Task: estimate the PET-MAD-S 1.6+D3(BJ) (machine-learned potential) result for ZnS in P63mc (2.5 GPa).
Answer: volume per atom 19 A^3/atom
As measured, ZnS (16-layer polytype, P63mc) at ambient pressure has a volume of 19.78 Å³/atom (diffraction).